Compound & Symmetry & System & Functional & Remark & Result & lab value \\
\hline
intermetallic LiCa$_{2}$Ga & Fm$\bar{3}$m & - & PBE+D3(BJ) & - & elastic stiffness constant C$_{44}$ 32.38 GPa; isotropic Poisson ratio (VRH) 0.193; v$_{L}$ (polycrystal) 4.937 km/s; v$_{t}$ (polycrystal) 3.047 km/s; Debye temperature from elastic wave velocities 341.6 K & - \\
rhombohedral cesium germanium tribromide & - & -1% biaxial strain in the (0001) plane & PBE & - & a-axis length 7.965 angstrom; calculated density 3.841 g cm⁻³; mean nearest-neighbor separation 2.849 angstrom; d$_{min}$(Ge–first shell) 2.564 angstrom; largest Ge–ligand distance in the first coordination shell 2.564 angstrom & unstrained CsGeBr3 (R3m): a = 7.905, c = 9.976 Å (powder X-ray diffraction) \\
4H-Ag & P63/mmc & started as P63/mmc & AM05 & - & V/N 16.7 Å^3/atom & volume = 18.04 Å³/atom (diffraction) \\
PdNi$_{3}$Ge$_{4}$ (palladium nickel germanide) & Pm & -2.25% uniaxial strain along [001] & PBE & - & electronic density of states near the Fermi level (within about 0.2 eV) 0.311 states/eV per atom; E$_{strained}$ − E$_{unstrained}$ 2.655 meV/atom; uniaxial stress (tension positive) -2.537 GPa & - \\
monoclinic ordered PbS$_{0.25}$Se$_{0.25}$Te$_{0.5}$ & Pm, monoclinic & - & LDA & - & V/N 30.9 Å^3/atom & - \\
Sc2GeSiO7 & Cm & - & revPBE & - & calculated energy band gap 4.49 eV & - \\
ScGa$_{3}$O$_{6}$ (scandium gallium oxide) & Cm & +1% biaxial strain in the (001) plane & PBEsol & doubtful & direction-averaged hole mass m$_{h}$ (harmonic mean) 1.159 m₀ & - \\
As$_{2}$Te & Cmce & at 6 GPa & PBEsol & - & a-axis length 3.968 angstrom; cell parameter along the b axis 12.12 angstrom; c-axis lattice parameter 10.57 angstrom; calculated density 7.247 g cm⁻³; mean nearest-neighbor separation 2.588 angstrom; ⟨d⟩ from the As site to its 9 NNs 3.013 angstrom & - \\
TaNb$_{3}$P$_{4}$ (tantalum niobium phosphide) & Pmm2 & - & MACE-MPA-0 (machine-learned potential) & - & V/N 15.5 Å^3/atom & - \\
KCs$_{3}$BrICl$_{2}$ & P4/mmm & - & PBE & - & calculated E$_{g}$ (direct) 4.205 eV & - \\
RuVO4 & Cmmm & +1% biaxial strain in the (001) plane, other dimensions held & SevenNet-0 (machine-learned potential) & doubtful: it relaxed to a cell whose proportions differ from the given one's by over 8% & E$_{strained}$ − E$_{unstrained}$ 3.010 meV/atom; average in-plane stress (σ$_{xx}$ + σ$_{yy}$)/2 (tensile > 0) 4.478 GPa & - \\
In$_{2}$AlNAs$_{2}$ & P3m1 & - & PBE & - & V/N 22.6 Å^3/atom & - \\
MgO & F-43m & - & r2SCAN & - & energy relative to wurtzite 36.68 meV/atom & - \\
Ga$_{3}$Al$_{2}$P$_{2}$Sb$_{3}$ & Cm & - & WC & - & V/N 25.4 Å^3/atom & - \\
Y2BiAlO6 & Fm-3m & at 20 GPa & PBE+U & - & electronic density of states near the Fermi level (within about 0.2 eV) 0.172 states/eV per atom & - \\
BaPbS$_{2}$ (barium lead sulfide) & R$\bar{3}$m & -3% uniaxial strain along [11-20], other dimensions held & PBEsol & - & CBM effective mass 0.26 m₀ & - \\
ScTaO4 & P21/c & - & r2SCAN & - & V/N 11.9 Å^3/atom & - \\
SbI$_{3}$Cl$_{8}$ & P$\bar{1}$ & +1% uniaxial strain along [100] & PBE+D3(BJ) & - & V/N 32.1 Å^3/atom & unstrained SbI3Cl8 (P-1): volume = 31.29 Å³/atom (diffraction) \\
spinel tricobalt tetroxide & - & - & PBE & - & a-axis length 8.101 angstrom; calculated density 6.017 g cm⁻³; mean nearest-neighbor separation 1.929 angstrom; d$_{min}$(Co–first shell) 1.928 angstrom; largest Co–ligand distance in the first coordination shell 1.932 angstrom & a = 8.083 Å (spinel), density = 6.07 g/cm³ (288 to 298 K) \\
sodium yttrium fluoride & R$\bar{3}$m & - & PBE & - & V/N 14.5 Å^3/atom & - \\
SnGe$_{3}$ (tin germanide) & Cm & +3% shear strain between [001] and [100] & PBE & - & electronic density of states near the Fermi level (within about 0.4 eV) 0.109 states/eV per atom; E$_{strained}$ − E$_{unstrained}$ 2.317 meV/atom; shear stress 0.878 GPa & - \\
W3Ge2Si4 & Cm & +2.25% biaxial strain in the (100) plane, other dimensions held & r2SCAN & - & mean nearest-neighbor separation 2.622 angstrom; d$_{min}$(W–first shell) 2.573 angstrom; largest W–ligand distance in the first coordination shell 2.768 angstrom & - \\
intermetallic TiCoCuAg & P4mm & - & PET-OMat-S (machine-learned potential) & - & V/N 14.2 Å^3/atom & - \\
L12 PtAu$_{3}$ & - & +1% uniaxial strain along [111] & revPBE & doubtful: the k-mesh, or the interpolation on it, may be too coarse & electronic density of states near the Fermi level (within about 0.2 eV) 0.459 states/eV per atom; ⟨v$_{F}$⟩ 6.669 10⁵ m/s & - \\